Computed values

crystal & symmetry & case & method & remark & result & experimental value \\
\hline
Sr3As2 & P-3m1 & C substituting for As, 1 in 12 & HSE06 hybrid DFT & doubtful & calculated maximum gap around the Fermi energy 1.265 eV & - \\
CuAlSeTe & I2$_{1}$2$_{1}$2$_{1}$, #24 & Sb-on-Se substitution, sublattice concentration 1/8 & HSE06 hybrid DFT & - & calculated maximum gap around the Fermi energy 1.419 eV; calculated HOMO-LUMO energy gap ΔE$_{HL}$ 0.000 eV & - \\
Ga$_{2}$Al$_{4}$P$_{3}$Sb$_{3}$ & P-4m2, #115 & In-on-Ga substitution, 25% In substitution & HSE06 hybrid DFT & - & calculated maximum gap around the Fermi energy 0.987 eV; calculated HOMO-LUMO energy gap ΔE$_{HL}$ 0.987 eV & - \\
RbNa$_{2}$TaSe$_{4}$ & I-42m, #121 & - & HSE06 hybrid DFT & - & calculated maximum gap around the Fermi energy 2.892 eV; calculated HOMO-LUMO energy gap ΔE$_{HL}$ 2.892 eV & - \\
CaB2S4 & Cc & neutral B vacancy (3-fold site), 42-atom cell & DSH & doubtful & calculated maximum gap around the Fermi energy 2.067 eV & - \\
CrSbSe$_{3}$ & Pnma, #62 & Sn-on-Sb substitution, sublattice concentration 1/8 & revPBE0 & - & calculated maximum gap around the Fermi energy 0.932 eV; calculated HOMO-LUMO energy gap ΔE$_{HL}$ 0.589 eV; total spin moment m$_{s}$ of the cell 23 μ_B; maximum site-projected spin moment 3.160 μ_B & undoped CrSbSe3 (Pnma): band gap = 0.7 eV (polycrystal, resistivity against temperature) \\
Cs$_{4}$Au$_{2}$AsSb & Amm2, #38 & - & r2SCAN meta-GGA & - & calculated maximum gap around the Fermi energy 1.220 eV; calculated HOMO-LUMO energy gap ΔE$_{HL}$ 1.220 eV & - \\
rutile SnO2 & P42/mnm & Se substituting for O, 6.25% Se & HSE06 hybrid DFT & - & calculated maximum gap around the Fermi energy 1.543 eV; calculated HOMO-LUMO energy gap ΔE$_{HL}$ 1.543 eV & undoped SnO2 (rutile, P42/mnm): band gap = 3.8 eV (powder, UV-vis-NIR diffuse reflectance) \\
HgZn$_{2}$S$_{2}$Se & R3m, #160 & neutral S-site vacancy (next to 1 Hg and 3 Zn), 24 atoms per supercell & DSH & - & calculated maximum gap around the Fermi energy 1.493 eV; calculated HOMO-LUMO energy gap ΔE$_{HL}$ 1.493 eV & - \\
SiN2 & Pa-3 & Ni substituting for Si, 1 in 16 & DD-r2SCANH & - & calculated maximum gap around the Fermi energy 3.832 eV; calculated HOMO-LUMO energy gap ΔE$_{HL}$ 3.576 eV & - \\
Mg3V2O8 & Cmce & As substituting for O (site 1 of 3), 1 in 16 & r2SCAN meta-GGA & - & calculated maximum gap around the Fermi energy 0.849 eV; calculated HOMO-LUMO energy gap ΔE$_{HL}$ 0.278 eV & undoped Mg3V2O8 (Cmce): optical gap = 3.85 eV (fundamental absorption boundary, optical absorption) \\
LaTl$_{2}$BiSe$_{4}$ & P2/m, #10 & - & HSE06 hybrid DFT & - & calculated maximum gap around the Fermi energy 1.123 eV; calculated HOMO-LUMO energy gap ΔE$_{HL}$ 1.123 eV & - \\
chalcopyrite CdSiP$_{2}$ & - & Ni-on-Cd substitution, sublattice concentration 1/10 & PBEsol0 & doubtful & calculated maximum gap around the Fermi energy 1.638 eV & undoped CdSiP2 (chalcopyrite, I-42d): band gap = 2.2 eV (0 K) \\
Pb6Cd2SeTe7 & Pm & neutral Te-on-Pb antisite (site 5 of 6), 32-atom cell & HSE06 hybrid DFT & - & calculated maximum gap around the Fermi energy 0.914 eV; calculated HOMO-LUMO energy gap ΔE$_{HL}$ 0.914 eV & - \\
CdIn$_{2}$O$_{4}$ & I4$_{1}$/amd, #141 & Si-on-O substitution, sublattice concentration 1/16 & WC & doubtful: the moment doesn't fit the electron count, so bands are partly filled on this k-mesh & calculated maximum gap around the Fermi energy 0.805 eV; calculated HOMO-LUMO energy gap ΔE$_{HL}$ 0.000 eV & - \\
CaTeO$_{4}$ & Pbcn, #60 & - & HSE06 hybrid DFT & - & calculated maximum gap around the Fermi energy 4.483 eV; calculated HOMO-LUMO energy gap ΔE$_{HL}$ 4.483 eV & - \\
Ga$_{6}$P$_{5}$As & P-4m2, #115 & Se-on-P substitution (site 3 of 3), sublattice concentration 1/20 & HSE06 hybrid DFT & - & calculated maximum gap around the Fermi energy 1.775 eV; calculated HOMO-LUMO energy gap ΔE$_{HL}$ 0.000 eV & - \\
Sr3Sn2O7 & Cmcm & Ag substituting for Sr (8-fold site), 1 in 6 & DD-PBE0 & - & calculated maximum gap around the Fermi energy 1.845 eV; calculated HOMO-LUMO energy gap ΔE$_{HL}$ 1.584 eV; total spin moment m$_{s}$ of the cell 1 μ_B; maximum site-projected spin moment 0.408 μ_B & - \\
K$_{2}$SnHfSe$_{4}$ & P2/m, #10 & neutral K-site vacancy (site 2 of 2), 32 atoms per supercell & mTASK & - & calculated maximum gap around the Fermi energy 0.926 eV; calculated HOMO-LUMO energy gap ΔE$_{HL}$ 0.000 eV & - \\
Si35C34O & P3 & - & HSE06 hybrid DFT & - & calculated maximum gap around the Fermi energy 2.126 eV & - \\
KGaSe$_{2}$ & C2/c, #15 & - & SCAN+rVV10 & - & calculated maximum gap around the Fermi energy 2.807 eV; calculated HOMO-LUMO energy gap ΔE$_{HL}$ 2.807 eV & - \\
MgVO3 & Cmcm & Au substituting for V, 16.7% Au & HSE06 hybrid DFT & - & calculated maximum gap around the Fermi energy 2.313 eV; calculated HOMO-LUMO energy gap ΔE$_{HL}$ 2.313 eV; total spin moment m$_{s}$ of the cell 2 μ_B; maximum site-projected spin moment 0.778 μ_B & - \\
Sb2SSeTe & - & sheet & HSE06 hybrid DFT & doubtful: the cell's symmetry or starting geometry may have kept it from a lower structure & calculated maximum gap around the Fermi energy 0.958 eV; calculated HOMO-LUMO energy gap ΔE$_{HL}$ 0.958 eV & - \\
Sr$_{2}$CuO$_{2}$Br & R-3m, #166 & - & DFT (PBEsol) & - & calculated maximum gap around the Fermi energy 2.390 eV; calculated HOMO-LUMO energy gap ΔE$_{HL}$ 2.390 eV & - \\